Experiment gives unstrained BaS (rock salt, Fm-3m) a band gap of 3.8 eV (indirect).
Task: estimate the HSE result for rock salt BaS in Fm-3m (+2% uniaxial deformation along [001], cell otherwise fixed).
Answer: theoretical band gap 3.17 eV

As measured, NiSi (Pnma) has a formation enthalpy of -86.3 kJ/mol.
Task: estimate the GGA-PBEsol result for MnP-type NiSi.
Answer: energy of formation -0.57 eV/atom

Task: estimate the r²SCAN result for ordered Ta0.5Nb0.5N in Imm2.
Answer: shear modulus (Hill average) 257.2 GPa, Young's modulus (Hill average) 617.6 GPa, Poisson's ratio (Hill average) 0.201, longitudinal speed of sound in a polycrystal 7.703 km/s, transverse speed of sound in a polycrystal 4.713 km/s and elastic Debye temperature 700.4 K

As measured, RbI (NaCl structure, Fm-3m) at ambient pressure has a band gap of 6.3 eV.
Q: What does GW (G0W0@PBE) give for CsCl-type RbI (at 1 GPa)?
A: The theoretical smallest direct gap is 5.650 eV.

Q: What does vdW-DF-cx give for α-MoB2?
A: The density of states within about 0.2 eV of the Fermi level is 0.490 states/eV per atom and the mean Fermi velocity is 6.506 10⁵ m/s.

Measurements on Sr3Ti2O7 (I4/mmm) find a volume of 12.92 Å³/atom (diffraction).
Q: What does GGA-PBE give for Ruddlesden–Popper Sr3Ti2O7 in I4/mmm?
A: The volume is 13.2 Å³/atom.

Measurements on unstrained MnF2 (P42/mnm) find a volume of 13.11 Å³/atom (diffraction).
Task: estimate the MACE-MPA-0 (machine-learned potential) result for rutile-type MnF2 ((001) in-plane biaxial strain of +1.2%) (remark: not the ground state).
Answer: volume 14.1 Å³/atom

Q: What does GGA-PBEsol give for cubic CsGeCl3 in Pm-3m?
A: The hole mass (harmonic mean over directions) is 0.061 m_e, the shear modulus (Hill average) is 16.76 GPa, the Young's modulus (Hill average) is 42.69 GPa, the elastic constant C11 is 67.18 GPa and the elastic constant C12 is 13.60 GPa.

Q: What does GGA-PBE give for SnSiO4 in P21 (+1.5% uniaxial strain along [001], other dimensions held) (remark: doubtful)?
A: The hole mass (harmonic mean over directions) is 4.536 m_e.

Task: estimate the GGA-PBE result for Cr3Co3Bi2 in P-6m2.
Answer: net moment 0.37 μB/atom

Q: What does HSE06@PBE give for ordered WS1.5Se0.5 in P-3m1 (P-3m1 site ordering, fraction of unlike pairs = 20%)?
A: The theoretical band gap is 1.15 eV.

Experiment gives TiC (Fm-3m) a shear modulus of 186 GPa (face centered cubic), a Poisson's ratio of 0.19 (face centered cubic), a longitudinal speed of sound of 10.12 km/s (ceramic, ultrasonic pulse-echo), a transverse speed of sound of 6.1 km/s (ceramic, 96% dense, pulse-echo ultrasonic) and a Debye temperature of 860 K (calorimetric).
Q: What does GGA-PBEsol give for rock-salt TiC in Fm-3m (remark: doubtful)?
A: The shear modulus (Hill average) is 190.9 GPa, the Poisson's ratio (Hill average) is 0.211, the longitudinal speed of sound in a polycrystal is 10.19 km/s, the transverse speed of sound in a polycrystal is 6.166 km/s and the elastic Debye temperature is 944.8 K.

Q: What does GGA-PBE give for Sn3GeSi2N8 in Pm (-1.5% uniaxial strain along [010])?
A: The volume is 13.7 Å³/atom.

Task: estimate the GGA-PBEsol result for ScCu2AlO4 in P-3m1 (on the lattice of ScCu2GaO4).
Answer: mean distance to the nearest neighbour 1.896 Å and mean distance from the Al site to its 6 nearest neighbours 2.005 Å

Task: estimate the GGA-PBEsol result for Ni3GaN in Pm-3m (on the lattice of Mn3GaN).
Answer: density of states within about 0.2 eV of the Fermi level 0.378 states/eV per atom and largest spin moment on one atom 0.000 μB

Q: What does PET-MAD-S 1.6 (machine-learned potential) give for HfTi2Nb2N5 in R-3m?
A: The bulk modulus is 242 GPa.

Q: What does MACE-MPA-0 (machine-learned potential) give for Nb2FePt3 in R-3m (remark: not the ground state)?
A: The bulk modulus is 211 GPa.

Q: What does GGA-PBE give for Ba2ZrRuO6 in Fm-3m (-3% biaxial strain in the (001) plane, other dimensions held) (remark: doubtful)?
A: The energy relative to the unstrained cell is 35.16 meV/atom.

Q: What does LDA give for an atomically thin sheet of YLuCl6?
A: The theoretical band gap is 4.97 eV.

In experiments on BP (F-43m), the volume is 11.77 Å³/atom (diffraction).
Q: What does GGA-PBEsol give for rock salt BP?
A: The volume is 9.9 Å³/atom.

Experiment gives unstrained MoO2 (P42/mnm) a = 4.847, c = 2.814 Å (diffraction). Experiment gives unstrained MoO2 (monoclinic, P21/c) a density of 6.44 g/cm³.
Q: What does GGA-PBE give for rutile MoO2 in P42/mnm (+1.2% uniaxial strain along [001])?
A: The lattice constant a is 4.648 Å, the lattice constant c is 3.235 Å, the density is 6.080 g/cm³, the mean distance to the nearest neighbour is 2.010 Å, the shortest distance from Mo to its first shell of neighbours is 2.010 Å and the longest distance from Mo to its first shell of neighbours is 2.061 Å.

Task: estimate the GGA-PBEsol result for MnPtNiGe in F-43m.
Answer: lowest optical phonon at the zone centre (negative if imaginary) 68.44 cm⁻¹

In the lab, NaRhO2 (R-3m) shows a volume of 10.75 Å³/atom (diffraction).
Task: estimate the r²SCAN result for O3-NaRhO2 in R-3m.
Answer: volume 10.7 Å³/atom

In the lab, YNbO4 (β-fergusonite, C2/c) shows a density of 5.57 g/cm³ (calculated from cell).
Task: estimate the GGA-PBEsol result for YNbO4 in P21/c.
Answer: density 5.253 g/cm³, mean distance to the nearest neighbour 2.004 Å, lattice constant a 5.810 Å, lattice constant b 4.955 Å, lattice constant c 5.764 Å and β of the conventional cell 110.5 °